[DFT-PBEsol] Ti4C3N [Pm-3m], neutral N-on-C antisite, 32-atom cell, from the pure elements: defect formation energy = -2.09 eV
[DFT-PBEsol] Rh₃CoRu₂ [P3m1, trigonal]: theoretical electronic band gap = 0.00 eV
[DFT-PBE] AlCuNi(110) surface [F4̄3m, cubic], thickness t = 7.9 Å: surface energy γ = 1.24 J/m²
[DFT-PBEsol] Li2MgPb [P63/mmc]: formation energy = -0.25 eV per atom
[DFT-r2SCAN] GeSb₂Te₄ [R3̄m, rhombohedral], In_Ge center, 1/4 substitution: a = 4.315 Å, unit cell dimension c = 39.29 Å, average bond length at the dopant site (6 nearest neighbors) = 3.017 Å, relative change in volume per atom = 0.979 %
[DFT-PBEsol] GaAlIn₂P₂As₂ [Fmm2, orthorhombic]: G_VRH = 35.69 GPa, polycrystalline Young's modulus (Hill) = 91.30 GPa, ΔE_mix vs. Pmm2 InGaPAs and Pmm2 InAlPAs = 1.053 meV atom⁻¹, Poisson's ratio from the Hill-averaged bulk and shear moduli = 0.279, empirically estimated Vickers hardness = 5.389 GPa, polycrystalline longitudinal sound velocity = 4.999 km s⁻¹
[r2SCAN+D3(BJ)] ZrSnS2Se2 [P2/m], Bi substituting for Se, 1 in 8: substitutional energy = 1.62 eV
[rev-vdW-DF2] SnBiSbTe4 [R3m], neutral Te vacancy (next to 3 Sb), 28-atom cell, from the pure elements: defect formation energy = 1.69 eV
[DFT-PBE] ZrRuP [P31m], Au substituting for Ru, 1 in 9: substitutional energy = 1.40 eV
[rSCAN] NiCuPt [F4̄3m, cubic], neutral V_Cu center, 24 atoms/cell (remark: doubtful): electronic density of states near the Fermi level (within about 0.4 eV) = 0.866 states/eV per atom, spin polarization around the Fermi energy = -59.22 %
[DFT (LDA)] brizziite (NaSbO₃), (112̄0) surface plane, thickness t = 5.3 Å (remark: doubtful: the cells may differ in a second way, such as a distortion that only some of them made, so their differences needn't come from the stated change): VBM depth below vacuum = 6.83 eV
[DFT-PBEsol] AlGa₃In₂N₆ [Cm, monoclinic], Sn_In center (site 2 of 2), 1/6 substitution: a = 12.16 Å, cell length b = 3.277 Å, unit cell dimension c = 7.820 Å, average bond length at the dopant site (4 nearest neighbors) = 2.085 Å, relative change in volume per atom = 0.621 %
[r2SCAN+D3(BJ)] BiSbSeTe2 [C2/m]: m_h* (harmonic average over directions) = 0.127 m0
[DFT-r2SCAN] rock-salt ZnO [Fm-3m]: volume per atom = 9.7 Å³/atom [experimental value: ZnO (P63mc): volume 11.90 Å³/atom (298 K, diffraction)]
[r2SCAN+D3(BJ)] SnNaN [P6₃mc, hexagonal], Sb_Sn center, x_Sb = 25%: theoretical largest gap near E_F = 0.832 eV, theoretical E_LUMO − E_HOMO = 0.000 eV
[DFT (LDA)] ScGe₂SbTe₅ [P3m1, trigonal], Cl_Te center (next to 3 Ge and 3 Sb), 1/20 substitution (remark: doubtful): total spin magnetic moment of the cell = 0.000 μB, highest spin moment of any atom = 0.000 μB